Calculated properties

Within HISS, an O-for-F substitution (O(F)) (site 1 of 3) in TiCaF5 [C2/c] (1 out of 20) is found to have a calculated largest gap near EF of 3.192 eV, a calculated HOMO-LUMO energy gap ΔEHL of 1.809 eV, a total spin magnetic moment of the cell of 3 μ_B and a largest atomic spin magnetic moment of 0.769 μ_B.

A S-for-O substitution (S(O)) in ZnSrO2 [R-3m] (1 out of 14) was studied in DSH, where its calculated largest gap near EF equals 4.893 eV and its calculated HOMO-LUMO energy gap ΔEHL equals 4.893 eV. Measurements on ZnSrO2 (Pnma) find a band gap of 3.95 eV (nanostructure, optical absorption edge).

A W-for-Ta substitution (W(Ta)) in BiTa2K3O9 [P-3m1] (1 out of 4) was studied in DFT (PBEsol) (remark: doubtful: the moment doesn't fit the electron count, so bands are partly filled on this k-mesh), where its calculated largest gap near EF equals 0.626 eV and its calculated HOMO-LUMO energy gap ΔEHL equals 0.000 eV.

S substituting for Se in Y2MnSe4 [I41/amd] (1 in 16) was studied in HSEsol, where its calculated largest gap near EF equals 1.532 eV, its calculated HOMO-LUMO energy gap ΔEHL equals 1.532 eV, its total spin magnetic moment of the cell equals 20 μ_B and its largest atomic spin magnetic moment equals 4.555 μ_B.